r2SCAN+U predicts that Cs₂NaMnO₄ in P2₁/m, No. 11 has a crystal density of 4.44 g cm⁻³ and an energy above the convex hull of competing phases of -35 meV per atom. r2SCAN+rVV10 gives NeVOF₂ in P4mm, No. 99 an enthalpy of formation of -2.4 eV per atom. r²SCAN gives MnGeTe2 in R-3m a magnetization M of 0.0 μB per atom. r2SCAN+rVV10 gives CsLiHgS2 in Cmme an enthalpy of formation of -1.0 eV per atom. PBE predicts that Na₂FeTeO₆ in P1̄, No. 2 has a mean atomic volume of 11 Å^3/atom. r2SCAN+U fit to orders, Monte Carlo predicts that rhombohedral FeF3 in R-3c has a T_N (fit to magnetic configurations) of 378 K. In the lab, FeF3 (R-3c) shows a Néel temperature of 365 K (α, rhombohedral). PBE predicts that Ba2OsO5 in Cmcm (no spin) has a mean atomic volume of 17 Å^3/atom. r²SCAN predicts that Ba₂FeMoO₆ in P4/mmm, No. 123 (remark: the magnetic order is undecided) has an energy by which FM order is favored over the best competing order of 0.0 meV per magnetic atom. r2SCAN+rVV10 predicts that RhSbSe in P2₁3, No. 198 has a bulk modulus of 128 GPa. r²SCAN predicts that Y3Mn3Ga2Ge in P-62m has a magnetization M of 0.0 μB per atom. r²SCAN predicts that BaHgO2 in P63/mmc has a crystal density of 6.65 g cm⁻³, an energy above the convex hull of competing phases of 37 meV per atom and a cohesive energy of 3.79 eV per atom. PBE predicts that SmTeI in Pmmn, No. 59 has a crystal density of 4.88 g cm⁻³ and an energy above the convex hull of competing phases of 5 meV per atom. r2SCAN, by a search for non-collinear orders predicts that SrMnO2 in P63mc has a net moment μ_net with unconstrained spin directions of 0.00 μB per formula unit. r2SCAN+U predicts that NiHfF₆ in R3̄, No. 148 has a crystal density of 5.14 g cm⁻³ and an energy above the convex hull of competing phases of 13 meV per atom. r²SCAN gives SrMg2Pd in Cmcm a calculated band gap of 0.0 eV. r2SCAN+rVV10 gives CaNi(CN)₂ in Cm, No. 8 an enthalpy of formation of -0.2 eV per atom. r²SCAN gives Ca3Tb7Ga2Si4 in C2 an enthalpy of formation of -0.6 eV per atom. G0W0 with the Bethe-Salpeter equation (from r2SCAN) gives LiBeBO₃ in P2₁, No. 4 a lowest G₀W₀-BSE excitation energy at Q = 0 of 10.60 eV and a calculated Eb of the optical-gap exciton of 0.99 eV. r²SCAN gives MnFe₂SnS₆ in P3̄m1, No. 164 a largest local moment of 4.00 μ_B, a spontaneous magnetization of 0.00 T and an energy by which FM order is favored over the best competing order of -352.4 meV per magnetic atom. r²SCAN predicts that Ag₃VO₄ in Fdd2, No. 43 has a mean atomic volume of 14 Å^3/atom. Measurements on Ag3VO4 (C2/c) find a volume of 14.55 Å³/atom (153 K, diffraction). PBE predicts that low-temperature Mn₄Al₁₁ has a magnetization M of 0.0 μB per atom. r2SCAN+rVV10 gives Tl2HgO2 in C2/m a crystal density of 10.22 g cm⁻³, an energy above the convex hull of competing phases of 36 meV per atom and a cohesive energy of 2.83 eV per atom. r²SCAN gives KCl3 in R-3m a magnetization M of 0.0 μB per atom. r²SCAN predicts that Cs₂NaCoAs₂ in C2/m, No. 12 has a largest local moment of 2.12 μ_B, a spontaneous magnetization of 0.00 T and an energy by which FM order is favored over the best competing order of -119 meV per magnetic atom.